First-principles data

* ordered PdSi$_{0.25}$Ge$_{0.75}$ (Pm, no. 6): PET-MAD-S 1.6 (machine-learned potential) ΔH$_f$ -0.4 eV/atom
* LiIrGa2 (Fm-3m): DFT-PBEsol ΔH$_f$ -0.5 eV/atom
* Sc4AlInN6 (C2/m): MACE-MPA-0 (machine-learned potential) ΔH$_f$ -1.4 eV/atom
* Al$_4$InAs$_3$Sb$_2$ (Cm, no. 8): PBEsol+D3(BJ) ΔH$_f$ -0.2 eV/atom
* Hg$_7$S$_2$Te$_5$ (Cm, no. 8): DFT-r2SCAN (remark: doubtful) ΔH$_f$ -0.2 eV/atom
* Y$_5$Ru$_2$ (C2/c, no. 15): DFT-PBEsol ΔH$_f$ -0.3 eV/atom; vs measured: formation enthalpy = -191.1 kJ/mol (powder, direct synthesis calorimetry at 1473 K)
* BaSrZrSnO$_6$ (I4/mmm, no. 139): DFT-PBE (remark: doubtful: it includes the strain energy of another functional's geometry) ΔH$_f$ -2.7 eV/atom
* InAlGa2O6 (R3): SevenNet-l3i5 (machine-learned potential) ΔH$_f$ -2.0 eV/atom
* PdAl (P2$_1$3, no. 198): DFT-PBE ΔH$_f$ -0.9 eV/atom; vs measured: PdAl (phase not stated): formation enthalpy = -180 kJ/mol, or -0.95 eV/atom
* Y2Sc2InN5 (C2/m): DFT (LDA) ΔH$_f$ -1.7 eV/atom
* PdNiTe4 (C2/m): DFT-PBEsol (remark: doubtful: it includes the strain energy of another functional's geometry) ΔH$_f$ -0.3 eV/atom
* K2BiAsSnS6 (P3): DFT-PBEsol (remark: doubtful: it includes the strain energy of another functional's geometry) ΔH$_f$ -0.6 eV/atom